First-principles data

Ga$_{5}$P$_{2}$Sb$_{3}$ (No. 119), on the lattice of Al5P2Sb3 by r2SCAN (remark: without LO-TO splitting) -> maximum zone-center phonon frequency (no LO-TO splitting) 333 cm^-1
3R-NbS2 (R3m), -1% biaxial strain in the (0001) plane by HSE06+D3(BJ) (remark: without LO-TO splitting) -> maximum zone-center phonon frequency (no LO-TO splitting) 413 cm^-1; vs lab value: unstrained NbS2 (3-layer polytype, R3m): highest zone-centre phonon = 450 cm⁻¹ (Raman spectroscopy)
Ca$_{3}$SiO (No. 74), -2.4% uniaxial strain along [010] by PBEsol (remark: without LO-TO splitting) -> maximum zone-center phonon frequency (no LO-TO splitting) 434 cm^-1
CoPt8 (I4/mmm), +1.5% biaxial strain in the (001) plane by r2SCAN (remark: without LO-TO splitting) -> maximum zone-center phonon frequency (no LO-TO splitting) 181 cm^-1
Sr2PtPd3 (R-3m), +1.6% biaxial strain in the (10-10) plane by PBEsol (remark: without LO-TO splitting) -> maximum zone-center phonon frequency (no LO-TO splitting) 216 cm^-1
Sc2S3 (C2/m), -1.5% uniaxial strain along [010] by PBEsol (remark: without LO-TO splitting) -> maximum zone-center phonon frequency (no LO-TO splitting) 374 cm^-1
wurtzite-kesterite AZTS, -0.75% biaxial strain in the (001) plane by PET-MAD-S 1.6 (machine-learned potential) (remark: without LO-TO splitting) -> maximum zone-center phonon frequency (no LO-TO splitting) 338 cm^-1
CoIrGe$_{2}$ (No. 31), -1% uniaxial strain along [010] by r2SCAN (remark: without LO-TO splitting) -> maximum zone-center phonon frequency (no LO-TO splitting) 286 cm^-1
Mo$_{3}$Ni (No. 223), on the lattice of Ta3Ni by HSE06 (remark: doubtful: the cells may be in different spin or electronic states, so their differences needn't come from the stated change; without LO-TO splitting) -> maximum zone-center phonon frequency (no LO-TO splitting) 148 cm^-1
orthorhombic molybdenum monoboride, +1.6% biaxial strain in the (001) plane, other dimensions held by MACE-MPA-0 (machine-learned potential) (remark: without LO-TO splitting) -> maximum zone-center phonon frequency (no LO-TO splitting) 643 cm^-1
ZrSn$_{2}$O$_{6}$ (No. 162), on the lattice of ZrGe2O6 by r2SCAN (remark: without LO-TO splitting) -> maximum zone-center phonon frequency (no LO-TO splitting) 902 cm^-1
LaPd$_{4}$Zn (No. 65), -1.5% biaxial strain in the (100) plane by PBEsol (remark: without LO-TO splitting) -> maximum zone-center phonon frequency (no LO-TO splitting) 269 cm^-1